| compound | symmetry | case | theory | result | measured |
|---|---|---|---|---|---|
| ScCr2B4 | Immm | - | r2SCAN meta-GGA | bulk elastic modulus 171 GPa | - |
| K2HgTe2 | I4/mmm | - | r²SCAN+rVV10 | net magnetization 0.00 μ_B/atom | - |
| RbPaF6 | Cmme | - | r2SCAN meta-GGA | volume per atom 18.0 Å³ per atom | volume = 17.73 Å³/atom (diffraction) |
| SmMgSb | I4/mmm | - | r2SCAN meta-GGA | volume per atom 25.9 Å³ per atom | - |
| V2NiB2 | Immm | - | r2SCAN meta-GGA | volumetric mass density 6.53 g cm⁻³; decomposition energy ΔEd (compound minus competing phases) 68 meV/atom; energy of cohesion 5.95 eV atom⁻¹; N(EF) 0.54 per eV per atom | - |
| Ti2Nb3Pt3B | P63/mcm | - | r2SCAN meta-GGA | heat of formation -0.76 eV atom⁻¹ | - |
| TaNiGa | Cmcm | no spin | r²SCAN+rVV10 | volumetric mass density 12.58 g cm⁻³; energy of cohesion 5.83 eV atom⁻¹; N(EF) 0.743 per eV per atom | - |
| Tl2SBr6 | Fm-3m | - | HSE06 hybrid DFT | computed min. direct gap 2.16 eV | - |
| CrS2 (chromium disulfide) | Pnnm | - | DFT (PBE) | heat of formation -0.59 eV atom⁻¹ | - |
| BiCl3 (bismuth trichloride) | P-1 | - | r²SCAN+D4 | net magnetization 0.00 μ_B/atom | - |
| Eu3BN2Cl3 | C2 | - | r2SCAN meta-GGA | heat of formation -1.97 eV atom⁻¹ | - |
| Ba2SrTeO6 | I4/m | - | r2SCAN meta-GGA | net magnetization 0.00 μ_B/atom | - |
| LuIr2 | Fd-3m | - | r2SCAN meta-GGA | volumetric mass density 17.88 g cm⁻³; decomposition energy ΔEd (compound minus competing phases) 22 meV/atom; energy of cohesion 7.07 eV atom⁻¹; N(EF) 0.55 per eV per atom | - |
| YCoSn | Pnma | double counting: fixed, kelvin: 600 | PBEsol+DMFT at 600 K with a fixed double counting, paramagnetic | paramagnetic DMFT band gap 0.0 eV; DMFT mass enhancement 1.5; Sommerfeld coefficient γ per formula unit from DMFT 9.8 mJ/(mol K²); largest long-lived local moment along one axis in paramagnetic DMFT 0.4 μB; max. local √⟨m_z²⟩ (DMFT) 1.50 μB | - |
| Cu2MnO4 | P21212 | - | r2SCAN meta-GGA | maximum local moment m_max 2.54 μB; Js 0.17 T; E(lowest non-FM order) − E(FM) -43 meV per magnetic atom | - |
| Gd3ZnAl | P42nm | - | DFT (PBE) | volume per atom 26.1 Å³ per atom | - |